Compound & Space group & System & observed & Theory & Remark & Volume [Å³ per atom] \\
\hline
CrV$_5$ & No. 123 & - & - & r²SCAN & - & 12.9 \\
Ag$_2$Cs$_2$HgSe$_4$Zn & No. 21 & - & - & PBEsol & doubtful: it relaxed to a cell whose proportions differ from the given one's by over 8% & 26.8 \\
Cl$_4$Cs$_2$F$_2$Ge & No. 139 & at 3 GPa & - & PBEsol & - & 23.4 \\
MgInBi & F-43m & - & - & r²SCAN & - & 29.3 \\
NbFe2In & Fm-3m & +1% biaxial strain in the (110) plane & - & OFR2 & - & 14.1 \\
Mn$_2$TaTi$_4$V$_3$ & No. 38 & - & - & r²SCAN+SOC & - & 14.5 \\
KRbS$_6$ & No. 12 & - & - & PBEsol & - & 27.1 \\
NiRhSi$_2$ & No. 99 & - & - & AM05 & - & 12.2 \\
BaMgPt$_2$Zn & No. 119 & - & - & LDA & - & 20.5 \\
Cd$_2$STe & No. 31 & at 2 GPa & - & Stillinger-Weber (force field) & - & 28.0 \\
Ag$_2$AuRbS$_2$ & No. 12 & (010) in-plane biaxial strain of -1.6% & - & r²SCAN+rVV10 & - & 25.9 \\
Mg4STe2Se & #6 & - & - & HISS & - & 28.7 \\
FeTe$_4$Zn$_3$ & No. 111 & - & - & PBEsol & - & 27.5 \\
Al$_5$Mo & No. 38 & - & Al5Mo (R-3c): volume 15.47 Å³/atom (diffraction) & HSE03 & - & 15.5 \\
3R-MoS2 & R3m & -0.8% biaxial strain in the (0001) plane & unstrained MoS2 (R3m): volume 17.68 Å³/atom (diffraction) & CHGNet 0.3.0+D3(BJ) (machine-learned potential) & - & 17.3 \\
AsNiSc & No. 216 & - & - & PBEsol & - & 15.9 \\
Al$_2$AsB$_2$N$_2$Sb & No. 8 & - & - & PBEsol & - & 13.3 \\
AgF$_6$GaSn & No. 149 & (11$\bar{2}$0) in-plane biaxial strain of -1% & - & PBEsol & - & 15.0 \\
Br$_4$Cs$_3$Rb & No. 65 & ε_[001] = +3%, uniaxial & - & PET-OMAD-S+D3(BJ) (machine-learned potential) & - & 42.4 \\
K2PdBr4 & I4/mmm & - & K2PdBr4 (P4/mmm): volume 33.79 Å³/atom (diffraction) & r²SCAN & - & 34.1 \\
CsTlK2I4 & P2/m & - & - & HSE06 & - & 48.9 \\
O$_3$Ti$_2$Zr$_4$ & No. 12 & - & - & AM05 & - & 14.5 \\
Ba$_4$Lu$_3$O$_{10}$Y & No. 5 & - & - & r²SCAN+D3(BJ)-ATM & - & 17.9 \\
CsRbInGaO4 & I-4 & - & - & r²SCAN & - & 18.7 \\